Computed values

cubic Cs3SbS3 in P213, gap: HSE06, wavelength: 589, thickness: 500 by r2SCAN+rVV10 with independent particles and HSE06's gap, at long wavelengths -> long-wavelength birefringence in the independent-particle approximation 0.000
triclinic NaMn3O6 in P1 by PBE -> calculated direct gap Eg^dir 0.57 eV
monoclinic Ca3C3S in Cm by HSE06 -> calculated direct gap Eg^dir 1.66 eV
wurtzite BeTe in P63mc by r2SCAN -> cell volume per atom 22.6 Å3/atom
C15 CaNi2 in Fd-3m by PBE -> calculated band gap 0.00 eV [expt.: band gap = 0 eV (a metal, no gap)]
orthorhombic U3B2N3 in Cmmm by r2SCAN -> D_calc 12.64 g/cm3, energy relative to competing phases 12 meV/atom, E_coh per atom 6.67 eV atom⁻¹, DOS(EF) 0.56 per eV per atom
rhombohedral AlTiN2 in R-3m by PBE -> formation energy per atom -1.33 eV atom⁻¹
triclinic SbBr4Cl in P-1 by r2SCAN+D4 -> D_calc 4.14 g/cm3